WP (space group Fm$\bar{3}$m, #225) | PBEsol | volume per atom: 14.9 Å3/atom [experiment: WP (Pnma): volume = 14.39 Å³/atom (diffraction)]